DFT results

O (#154) by rVV10 (remark: doubtful: it relaxed to a cell whose proportions differ from the given one's by over 8%) -> mean atomic volume 11.9 Å^3/atom
ZrPt8 (#139) by r2SCAN -> mean atomic volume 15.7 Å^3/atom
VW2CN2 (#5), at a pressure of 15 GPa by HSE06 -> mean atomic volume 9.2 Å^3/atom
Rb2RuO2Cl4 (#139) by MACE-MPA-0 (machine-learned potential) -> mean atomic volume 30.4 Å^3/atom
LiScS2 (#141) by HSE06 -> mean atomic volume 17.7 Å^3/atom
Cs4AuLiAs2 (#12) by PBEsol+D3(BJ) -> mean atomic volume 31.8 Å^3/atom
hcp Ba (P63/mmc), started as Cmcm by LDA -> mean atomic volume 53.5 Å^3/atom; vs experimental value: Ba (Im-3m): volume = 62.50 Å³/atom (5 K, diffraction)
ordered ZnS0.2Se0.8 (#160) by r²SCANh -> mean atomic volume 22.1 Å^3/atom
Co4FeNi3 (#229) by LDA -> mean atomic volume 10.2 Å^3/atom
SnSi5C4Ge2 (P3m1) by GFN1-xTB (tight binding) -> mean atomic volume 15.0 Å^3/atom
InAl3P2As2 (P-4m2), +1% uniaxial strain along [110] by GFN1-xTB (tight binding) -> mean atomic volume 23.0 Å^3/atom
B3N2P (#44), +2.4% equibiaxial strain in (100) by r2SCAN -> mean atomic volume 8.1 Å^3/atom
Na2YScSe2S2 (P2/m) by LDA -> mean atomic volume 21.4 Å^3/atom
SnTiPtSe6 (#146) by r²SCAN+D3(BJ) -> mean atomic volume 23.8 Å^3/atom
GaAlNP (#156), at a pressure of 3 GPa by B1WC -> mean atomic volume 14.8 Å^3/atom
KMg2Cd2Bi3 (R-3m) by PBEsol+D3(BJ) -> mean atomic volume 29.7 Å^3/atom